* 2H-NbS2 in P63/mmc, at 4 GPa: rev-vdW-DF2 (remark: without LO-TO splitting) highest zone-center phonon 404 cm⁻¹; vs expt.: NbS2 (3-layer polytype, R3m) at ambient pressure: highest zone-centre phonon = 450 cm⁻¹ (Raman spectroscopy)
* BSb, freestanding sheet: PBEsol+D3(BJ) (remark: without LO-TO splitting) highest zone-center phonon 718 cm⁻¹
* rutile HfO2, +3.6% equibiaxial strain in (001): GGA-PBE (remark: without LO-TO splitting) highest zone-center phonon 714 cm⁻¹; vs expt.: unstrained HfO2 (P21/c): highest zone-centre phonon = 773 cm⁻¹ (Raman scattering)
* Li5Cl4Br in I4/mmm: r²SCAN+rVV10 (remark: without LO-TO splitting) highest zone-center phonon 376 cm⁻¹; vs expt.: LiBr0.2Cl0.8 (alloy, Fm-3m): highest zone-centre phonon = 189 cm⁻¹ (film, 295 K, far-infrared transmission minimum)
* wurtzite ZnSe, (10-10) plane strained biaxially by +2.4%, remaining dimensions unchanged: GGA-PBE (remark: without LO-TO splitting) highest zone-center phonon 185 cm⁻¹; vs expt.: unstrained ZnSe (zinc blende, F-43m): highest zone-centre phonon = 205 cm⁻¹ (powder, 300 K, Raman scattering)
* half-Heusler LiZnP, under uniaxial strain of +1.5% in the [110] direction: GGA-PBEsol (remark: without LO-TO splitting) highest zone-center phonon 378 cm⁻¹; vs expt.: unstrained LiZnP (F-43m): highest zone-centre phonon = 363 cm⁻¹ (Raman scattering)
* In4ScYAs5N in P3m1: PET-OMat-S (machine-learned potential) (remark: without LO-TO splitting) highest zone-center phonon 515 cm⁻¹
* MgAl in P4/mmm: GGA-PBEsol (remark: without LO-TO splitting) highest zone-center phonon 281 cm⁻¹